DFT results

PET-OMat-S (machine-learned potential) run on tantalum digermanide (I4/mmm, no. 139) finished: volume = 16.5 Å^3/atom; vs lab value: TaGe2 (P6222): volume 15.79 Å³/atom (diffraction)
DFT (PBE) run on SrCaNCl (R3m, no. 160), (0001) in-plane biaxial strain of +1.2% finished: static dielectric constant = 16.1
RPBE run on hcp Mg (P63/mmc), +1% biaxial strain in the (0001) plane finished: DOS within ~0.2 eV of EF = 0.411 states/eV per atom, mean magnitude of the group velocity on the Fermi surface = 9.878 10⁵ m/s
LAK run on Cd3HgZn2Se6 (Cm, no. 8) finished: hole effective mass mh* harmonically averaged over directions = 0.299 m₀